Experimentally, SiC (F-43m) has a band gap of 2.2 eV (3C, 298 K). Calculations on 3C-SiC (F-43m) with GW (G0W0 from PBEsol) yield a computed band gap of 2.23 eV.
Experiment gives LaSO (Cmce) a = 13.215, b = 5.943, c = 5.938 Å (diffraction, on the paper's own axes). Calculations on orthorhombic LaSO (Cmce, No. 64) (-1.5% isotropic strain within the (001) plane) with r²SCAN yield a lattice constant a of 13.06 Å, a lattice constant b of 5.855 Å, a lattice constant c of 6.005 Å, a density of 5.411 g/cm³, a mean distance to the nearest neighbour of 2.281 Å and a shortest distance from La to its first shell of neighbours of 2.379 Å.
With RPBE, we obtain for trigonal Hf₂NbO₆ (P-3m1, No. 164) (uniaxial strain ε = -1.5% along [1-100]) a computed band gap of 0.00 eV.
Calculations on tetragonal PbTiO3 (P4mm) with PBEsol yield a hole mass (harmonic mean over directions) of 0.478 m_e.
With PBE, we obtain for rhombohedral NaLiNb₂O₆ (R3, No. 146) (uniaxial strain ε = +3% along [0001]) (remark: doubtful: the result may have an error that comes from the set-up or the analysis) an electron effective mass of 1.57 m_e.
With PBE, we obtain for hexagonal WMoO₄ (P-6m2, No. 187) (remark: doubtful: it includes the strain energy of another functional's geometry) a formation energy of -1.90 eV/atom.
With PBEsol, we obtain for tetragonal Al₂AsSb (P-4m2, No. 115) a bulk modulus of 62 GPa.
Calculations on trigonal Ga₃NPAs (P3m1, No. 156) (+3.6% isotropic strain within the (11-20) plane) with LDA yield a volume of 18.5 Å³/atom.
With PBE+D3(BJ), we obtain for CuScF2Br2 (P4mm) a computed band gap of 0.00 eV.
With PBEsol, we obtain for tetragonal BaHg₂PAs (P4mm, No. 99) (in the BaSn₂PAs lattice) (remark: doubtful) a density of states within about 0.2 eV of the Fermi level of 0.568 states/eV per atom.
Calculations on trigonal WMo₃S₃Se₅ (P3m1, No. 156) (strained +3% in shear between [0001] and [1-100]) with PBE (remark: doubtful: the gap is so narrow that the bands may be inverted) yield an electron effective mass of 0.62 m_e.
Calculations on hexagonal CrTaS₄ (P-6m2, No. 187) (+3% isotropic strain within the (0001) plane) with rev-vdW-DF2 yield a density of states within about 0.2 eV of the Fermi level of 0.554 states/eV per atom, an energy relative to the unstrained cell of 23.06 meV/atom and a mean in-plane stress, positive in tension of 6.678 GPa.